| Compound | Space group | Case | Functional | Remark | Result | experiment |
|---|---|---|---|---|---|---|
| Hf2PtNi | P2_1/m, #11 | - | PBEsol | - | DOS near E_F (about ±0.2 eV) 0.588 states/eV per atom | - |
| NiCuAl2 | Cmme, #67 | - | PBEsol | - | lowest optical-branch frequency at the BZ center (negative for an imaginary mode) 109.9 cm^-1 | - |
| C2H18CdN2O12S2 | P-1 | +1.6% biaxial strain in the (001) plane | HSE06+D3 | - | cell volume per atom 9.0 Å^3/atom | unstrained C2H18CdN2O12S2 (P-1): volume 9.09 Å³/atom (293 K, diffraction) |
| C14H10 | P21 | - | r2SCAN+D4 | - | computed direct band gap 2.987 eV | - |
| YClAt2 | R3m, #160 | in the unit cell of LaClAt2 | r2SCAN+D3(BJ) | - | computed direct band gap 2.120 eV | - |
| AuGa2 | Fm-3m, #225 | - | PET-OMAD-S (machine-learned potential) | without LO-TO splitting | ω_max(Γ) 146 cm^-1 | - |
| UZnGa | P6_3/mmc, #194 | - | SevenNet-0 (machine-learned potential) | - | enthalpy of formation -0.18 eV atom⁻¹ | - |
| MgAg2SnTe4 | Aem2 | - | PET-MAD-S 1.6+D3(BJ) (machine-learned potential) | - | energy difference ΔE with respect to the I-4 ordered configuration 6.284 meV per atom | - |
| GaAl3N3Sb | Cm, #8 | - | r2SCAN-L | doubtful: it includes the strain energy of another functional's geometry | enthalpy of formation -0.68 eV atom⁻¹ | - |
| C2H6Cl5SeTa | Cmc2_1, #36 | at p = 2 GPa | LDA | - | computed direct band gap 2.039 eV | - |
| Bi2Te3 | Fdd2, #43 | (100) in-plane biaxial strain of +2% | GFN1-xTB (tight binding) | doubtful: it relaxed to a cell whose proportions differ from the given one's by over 8% | elastic strain energy 3.694 meV per atom; ⟨σ_∥⟩ (tension positive) 0.985 GPa | - |
| Bi2InS4I | C2/m, #12 | (001) in-plane biaxial strain of -3% | HSE06 | - | computed VBM–CBM gap 2.09 eV | - |
| CaRh3Ga2 | P6/mmm, #191 | - | HSE06 | without LO-TO splitting | ω_max(Γ) 288 cm^-1 | - |
| Ag3GeTe4 | Pmn2_1, #31 | - | r²SCAN | - | cell volume per atom 31.0 Å^3/atom | - |
| TiCu6Al | Pmm2, #25 | - | PET-OMat-S (machine-learned potential) | - | polycrystalline shear modulus in the Voigt-Reuss-Hill approximation 47.11 GPa; modulus of elasticity (Hill average) 126.9 GPa; VRH Poisson's ratio 0.347; longitudinal wave velocity of the polycrystalline aggregate 5.179 km/s; polycrystalline transverse sound velocity 2.506 km/s; Debye temperature from elastic constants 360.2 K | - |
| Hf2W7 | P-3m1, #164 | - | PET-OMat-S (machine-learned potential) | - | elastic constant C44 87.97 GPa; VRH Poisson's ratio 0.340; longitudinal wave velocity of the polycrystalline aggregate 4.414 km/s; polycrystalline transverse sound velocity 2.176 km/s; Debye temperature from elastic constants 282.8 K | - |
| C4H8Cl2N8Zn | P21/c | at 1.5 GPa | rVV10 | - | electron effective mass m* 2.45 m_e | - |
| Cd3Zn2Se2Te3 | R3m | - | PBEsol | - | computed VBM–CBM gap 0.32 eV | - |
| C6H7NTe3 | P21/m | - | HSE06+D3 | - | crystallographic density D_x 3.001 g/cm³; mean NN distance 1.317 Å; a-axis length 7.200 Å; b-axis length 7.389 Å; cell length c 9.918 Å; β (conventional cell) 93.42 degrees | - |
| ordered Ta0.5Nb0.5P | P3m1, #156 | - | PET-MAD-S 1.6 (machine-learned potential) | - | cell volume per atom 19.4 Å^3/atom | - |
| Ti5Pt4Au | P4/mmm, #123 | - | HSE12s | - | DOS near E_F (about ±0.2 eV) 0.821 states/eV per atom | - |
| Ag6Si2O7 | P2/c, #13 | ε = +3% along [010], all other strain components zero | r²SCAN | - | mean NN distance 1.879 Å; shortest center-to-vertex distance in the Ag coordination polyhedron 2.183 Å; longest Ag–neighbour distance in the first coordination sphere 2.579 Å | - |
| TaNiCo2 | P4/mmm, #123 | - | PET-OMat-S (machine-learned potential) | - | enthalpy of formation -0.29 eV atom⁻¹ | - |
| β-Sn | I41/amd | - | LDA | - | DOS near E_F (about ±0.2 eV) 0.489 states/eV per atom; avg. Fermi velocity v_F 12.45 10⁵ m/s | - |